crystal  space group  method  result  expt.
OPb  #85  HSE06+D3  calculated electronic band gap 2.06 eV  OPb (P4/nmm): band gap = 1.94 eV (an indirect gap, at 300 K, by optical absorption, on a single crystal)
CaGeN2  #166  an estimate of Ce³⁺'s light (r2SCAN+U ΔSCF and a learned potential's force constants, scaled to measurement)  est. Ce(III) 5d-to-4f transition energy in emission 1.46 eV  -
CdGeLi2O4  #121  r²SCAN  density 4.77 g/cm³; energy relative to competing phases 12 meV per atom; crystal binding energy relative to isolated atoms 4.33 eV atom⁻¹  -
CoRh2Zn  #225  r²SCAN  largest local moment 2.44 μB; saturation magnetic polarisation J_s 0.85 T; magnitude of the spin polarization at the Fermi level 81 %; FM stabilisation energy against the most favourable competing order 198 meV per magnetic atom  -